DFT results

When SnCa2S4 in Pnma is calculated with DFT-r2SCAN, the B_0 is 42 GPa.
We ran r2SCAN+rVV10 on Gd5N in C2/m and found that its largest local moment is 7.89 Bohr magnetons, its magnetisation μ_0M is 0.00 T, its magnitude of the spin polarisation of the Fermi-level density of states is 0.00 % and its energy change from FM to the most stable non-FM ordering is -54 meV per magnetic atom.
We ran DFT-r2SCAN on Al5Co6Fe in Cmmm and found that its net magnetic moment μ is 0.00 μB/atom.
We ran DFT-r2SCAN on C15b Ni5Zr and found that its mean atomic volume is 12.2 Å^3/atom.
When eulytine-type bismuth orthogermanate(110) is calculated with band alignment in G0W0 (on r2SCAN's bands), the ionisation energy of the most stable surface (G₀W₀) is 7.94 eV and the EA (G0W0, most stable surface) is 2.31 eV.
When Ga17SbO18(AsO4)6 in P1 is calculated with r2SCANh, the mean atomic volume is 11.6 Å^3/atom.
When Ca2LaN in P4/nmm is calculated with r2SCAN+rVV10, the formation energy from the elements is -0.76 eV/atom.
When Ga2In6PtO8(111) in Fm-3m is calculated with DFT-r2SCAN, the E_surf is 0.67 J/m2.
When Ba2HoB2O6Cl in P21/m is calculated with r2SCAN+rVV10 (remark: 4f moments left out), the net magnetic moment μ is 0.00 μB/atom.
When strontium metaplumbate in Imma is calculated with r2SCAN+rVV10, the formation energy from the elements is -1.98 eV/atom. Measurements on SrPbO3 (Pnma) find a formation enthalpy of -949.4 kJ/mol (powder, 298.15 K, isoperibol solution calorimetry in 6M HCl).
When MoWB in Fmmm is calculated with DFT-r2SCAN, the density is 13.18 g/cm^3, the formation energy ΔE_cp relative to the most competing phases is 49 meV atom⁻¹, the atomisation energy per atom is 6.90 eV/atom and the DOS at the Fermi level is 0.61 per eV per atom.
When W3NbTa6 in P4/mmm is calculated with DFT-r2SCAN, the shear elastic modulus is 63 GPa and the elastic modulus (E) is 174 GPa.